Task: estimate the r2SCAN+rVV10 result for InAl2N2Sb in P3m1, No. 156.
Answer: lattice constant a 3.232 Å, lattice constant c 11.80 Å, density 4.953 g/cm³ and mean distance to the nearest neighbour 2.074 Å

Task: estimate the rev-vdW-DF2 result for ordered CrTeBr0.5I0.5 in Pmm2, No. 25 (in the ferromagnetic phase).
Answer: lattice constant a 3.814 Å, lattice constant b 5.442 Å, lattice constant c 8.044 Å, density 5.629 g/cm³ and mean distance to the nearest neighbour 2.652 Å

Q: What does PBE+U give for EuNi10Ga3 in Fmm2, No. 42?
A: The lattice constant a is 11.31 Å, the lattice constant b is 11.38 Å and the lattice constant c is 11.54 Å.

Task: estimate the DFT-r2SCAN result for PdAu4 in Immm, No. 71.
Answer: lattice constant a 2.944 Å, lattice constant b 4.000 Å, lattice constant c 14.41 Å, density 17.50 g/cm³ and mean distance to the nearest neighbour 2.839 Å

Q: What does DFT-PBEsol give for Ce3Pt4Ge2Si2 in Immm, No. 71?
A: The lattice constant a is 3.987 Å, the lattice constant b is 4.191 Å, the lattice constant c is 25.08 Å, the density is 11.11 g/cm³, the mean distance to the nearest neighbour is 2.600 Å and the shortest distance from Ge to its first shell of neighbours is 2.460 Å.

Q: What does DFT-r2SCAN give for ordered Zr0.5Ti0.5N in C2/m, No. 12 (uniaxially strained by -4.5% along [100])?
A: The lattice constant a is 9.917 Å, the lattice constant b is 3.175 Å, the lattice constant c is 5.509 Å, the density is 6.493 g/cm³, the mean distance to the nearest neighbour is 2.153 Å and the shortest distance from Ti to its first shell of neighbours is 2.122 Å.

Q: What does DFT-PBEsol give for parawollastonite-type cadmium metasilicate?
A: The lattice constant a is 6.974 Å, the lattice constant b is 7.281 Å, the lattice constant c is 15.06 Å, the density is 4.930 g/cm³, the mean distance to the nearest neighbour is 1.745 Å and the β of the conventional cell is 95.00 °.
As measured, it has a = 6.946, b = 7.256, c = 15.07 Å (on the paper's own axes) and a density of 4.928 g/cm³.

Task: estimate the DFT-PBEsol result for MnFeGe2 in P4/mmm, No. 123.
Answer: lattice constant a 2.880 Å, lattice constant c 5.760 Å, density 8.900 g/cm³, mean distance to the nearest neighbour 2.493 Å, shortest distance from Mn to its first shell of neighbours 2.497 Å and longest distance from Mn to its first shell of neighbours 2.497 Å

Task: estimate the DFT-r2SCAN result for Ta2TiWCo8 in P-4m2 (at 4 GPa).
Answer: lattice constant a 4.721 Å, lattice constant c 6.669 Å, density 11.90 g/cm³, mean distance to the nearest neighbour 2.478 Å, shortest distance from Co to its first shell of neighbours 2.347 Å and longest distance from Co to its first shell of neighbours 2.373 Å

Q: What does DFT-r2SCAN give for NbPt5Zn2 in I4/mmm, No. 139 (biaxial ε∥ = -1%, (001) plane)?
A: The lattice constant a is 3.926 Å, the lattice constant c is 15.45 Å, the density is 16.72 g/cm³, the mean distance to the nearest neighbour is 2.697 Å, the shortest distance from Zn to its first shell of neighbours is 2.670 Å and the longest distance from Zn to its first shell of neighbours is 2.779 Å.

Q: What does DFT-PBEsol give for CrPtPdNi in P2/m (+1.6% biaxial strain in the (010) plane)?
A: The lattice constant a is 4.593 Å, the lattice constant b is 2.659 Å, the lattice constant c is 4.720 Å, the density is 12.61 g/cm³, the mean distance to the nearest neighbour is 2.654 Å and the shortest distance from Pt to its first shell of neighbours is 2.654 Å.

Q: What does r2SCAN+rVV10 give for Zr2Hf2PtSe10 in P3m1, No. 156 (uniaxially strained by -0.75% along [11-20])?
A: The lattice constant a is 3.754 Å, the lattice constant c is 30.34 Å, the density is 6.866 g/cm³, the mean distance to the nearest neighbour is 2.642 Å, the shortest distance from Se to its first shell of neighbours is 2.518 Å and the longest distance from Se to its first shell of neighbours is 2.690 Å.